Calculated properties

## Cu2SiS2Te (space group Imm2)
GW (G0W0 from r2SCAN) results
computed band gap: 1.18 eV

## Sn2SiS3Se3 (space group P3m1), in the Sn2GeS3Se3 lattice
HSE06+D3(BJ) results
computed band gap: 1.27 eV

## trigonal barium disilicide (space group P-3m1), (0001) plane strained biaxially by -0.75%
r²SCAN results
computed band gap: 0.00 eV
measured: unstrained BaSi2 (orthorhombic BaSi2 type, Pnma): band gap = 1.3 eV (300 K, indirect)

## boron nitride (space group F-43m), applied [110]–[001] shear of +0.75%
sX-LDA results
computed band gap: 5.51 eV
measured: unstrained BN (zincblende, F-43m): band gap = 6.36 eV (298 K)

## RbMoSeO6 (space group P312)
PBEsol+U results
remark: doubtful: a missing or small moment may come from starting with too little spin, or none
computed band gap: 0.00 eV

## Sc-Zn-Al compound Sc2ZnAl (space group P4/mmm)
HSEsol results
computed band gap: 0.00 eV

## W-Cu-Ni compound W2CuNi (space group P4/mmm)
r²SCAN results
computed band gap: 0.00 eV

## Zn4Se3Te (space group Cm)
PBEsol+D3 results
computed band gap: 1.18 eV

## Nb2GaB (niobium gallium boride) (space group Cm)
HISS results
computed band gap: 0.00 eV

## ZrTiSi (space group I4/mmm), +1.2% biaxial strain in the (001) plane
HSE results
computed band gap: 0.00 eV

## Pb4GeSn3 (space group Amm2), (010) plane strained biaxially by -0.8%
r²SCAN results
computed band gap: 0.00 eV

## Ta3W2Ti (space group Cmm2)
optB88-vdW results
computed band gap: 0.00 eV

## Fe3Se (iron selenide) (space group Cmcm)
PBEsol+DMFT results
computed band gap: 0.00 eV

## Ca5As7P (space group Cm)
DSH results
computed band gap: 1.52 eV

## Nb6IrPd (space group I4/mmm)
WC results
computed band gap: 0.00 eV

## CsNaMnTe2 (space group I-4m2)
GGA-PBEsol results
computed band gap: 0.66 eV

## SnBePAs (space group I2_12_12_1)
DD-RSH-CAM results
computed band gap: 1.39 eV

## LaY3Ag2 (space group P4/mmm)
HSEsol results
computed band gap: 0.00 eV

## Ca2Sn3O8 (space group C2/m)
AM05 results
computed band gap: 2.73 eV

## K3Tl2InI6 (space group Cm)
HSE results
computed band gap: 3.26 eV

## hcp nickel
BLYP results
computed band gap: 0.00 eV
measured: Ni (Fm-3m): band gap = 0 eV (a metal, no gap)

## K4CsClI4 (space group Immm)
optB86b-vdW results
computed band gap: 3.70 eV

## Bi2P2Te4I3Br (space group Cm)
B3PW91 results
computed band gap: 1.39 eV

## CaLa2In (space group P4/mmm)
HSE results
computed band gap: 0.00 eV